{"compound": "inverse Heusler GaCoFe2", "method": "rVV10", "magnetic moment [μB per atom]": 1.27, "experiment": "GaCoFe2 (L2_1, Fm-3m): saturation moment per atom = 1.27 μB"}
{"compound": "GdVO4", "space_group": "I41/amd", "method": "B3LYP", "remark": "in its own antiferromagnetic order", "magnetic moment [μB per atom]": 0.00}
{"compound": "cubic Heusler GaMnNi2", "method": "BEEF-vdW", "magnetic moment [μB per atom]": 1.07, "experiment": "saturation moment per atom = 1.05 μB"}
{"compound": "FeGe(OH)6", "space_group": "P1", "method": "DFT-HSE06", "magnetic moment [μB per atom]": 0.14}
{"compound": "Al20Ti2La", "space_group": "Fd-3m, no. 227", "method": "AM05", "magnetic moment [μB per atom]": 0.00}
{"compound": "Sn3Ce", "space_group": "Pm-3m, no. 221", "method": "vdW-DF2", "remark": "in its own antiferromagnetic order", "magnetic moment [μB per atom]": 0.00}
{"compound": "EuK2GeSe5", "space_group": "P21/c, no. 14", "method": "DFT-HSE06", "magnetic moment [μB per atom]": 0.78}
{"compound": "V4AlS8", "space_group": "F-43m, no. 216", "method": "DFT-PBE", "magnetic moment [μB per atom]": 0.08}
{"compound": "MoPt2-type VPt2", "space_group": "Immm", "method": "vdW-DF2", "magnetic moment [μB per atom]": 0.00}
{"compound": "Cu12Sb4S13 tetrahedrite", "method": "revPBE+D3", "magnetic moment [μB per atom]": 0.00}
{"compound": "stannite SnCoCu2S4", "method": "PBE+U", "remark": "in its own antiferromagnetic order", "magnetic moment [μB per atom]": 0.00}
{"compound": "tetragonal VCeO4", "space_group": "I41/amd, no. 141", "method": "r²SCAN+D4", "remark": "in its own antiferromagnetic order", "magnetic moment [μB per atom]": 0.00}
{"compound": "Rh3Th7", "space_group": "P63mc, no. 186", "method": "B3LYP", "magnetic moment [μB per atom]": 0.00}
{"compound": "MnP-type IrSi", "method": "r²SCAN+rVV10", "magnetic moment [μB per atom]": 0.00}
{"compound": "Ga3Sc5", "space_group": "P63/mcm, no. 193", "method": "HSE06+D3", "magnetic moment [μB per atom]": 0.00}
{"compound": "EuKGeS4", "space_group": "P21, no. 4", "method": "LAK", "magnetic moment [μB per atom]": 0.86}
{"compound": "Li2EuGeS4", "space_group": "I-42m", "method": "r²SCAN0", "remark": "in its own antiferromagnetic order", "magnetic moment [μB per atom]": 0.00}
{"compound": "hausmannite (Mn3O4)", "method": "PBE+U", "remark": "in its own antiferromagnetic order", "magnetic moment [μB per atom]": 0.00, "experiment": "saturation moment per atom = 0.264 μB (body-centred tetragonal, 0 K)"}
{"compound": "ZrIr", "space_group": "Pm-3m", "method": "DFT-HSE06", "magnetic moment [μB per atom]": 0.21}
{"compound": "Ni12LaB6", "space_group": "Cmc21, no. 36", "method": "optB86b-vdW", "magnetic moment [μB per atom]": 0.00}
{"compound": "AlGdO3 perovskite", "method": "optB86b-vdW", "remark": "in its own antiferromagnetic order", "magnetic moment [μB per atom]": 0.00}
{"compound": "C15 V2Ta", "method": "rVV10", "magnetic moment [μB per atom]": 0.00}
{"compound": "Cu3YBa2O7", "space_group": "Pmmm, no. 47", "method": "revPBE+D3", "magnetic moment [μB per atom]": 0.00}
{"compound": "GaGd4SbS9", "space_group": "Aea2, no. 41", "method": "PBE+D3", "magnetic moment [μB per atom]": 0.00}
{"compound": "PdMn", "space_group": "Pm-3m, no. 221", "method": "rVV10", "remark": "in its own antiferromagnetic order", "magnetic moment [μB per atom]": 0.00}
{"compound": "FeK2Ge3Se8", "space_group": "P21, no. 4", "method": "DFT-HSE06", "magnetic moment [μB per atom]": 0.00}
{"compound": "TbMnO3", "space_group": "Pnma", "method": "vdW-DF2", "remark": "in its own antiferromagnetic order; 4f moments left out", "magnetic moment [μB per atom]": 0.00}
{"compound": "NaYbS2", "space_group": "R-3m", "method": "B3LYP", "remark": "in its own antiferromagnetic order", "magnetic moment [μB per atom]": 0.00, "experiment": "saturation moment per atom = 0.4 μB (in a saturating field, in the basal plane, high-field magnetization)"}
{"compound": "A15 Nb3Ge", "method": "revPBE+D3", "magnetic moment [μB per atom]": 0.00}
{"compound": "AlMnCu2 Heusler alloy", "method": "revTPSS", "magnetic moment [μB per atom]": 0.88, "experiment": "saturation moment per atom = 1.02 μB (0 K)"}
{"compound": "CrB", "space_group": "Cmcm", "method": "optB86b-vdW", "magnetic moment [μB per atom]": 0.00}
{"compound": "FeBiBa2S5", "space_group": "Pnma, no. 62", "method": "PBE+D3", "remark": "in its own antiferromagnetic order", "magnetic moment [μB per atom]": 0.00}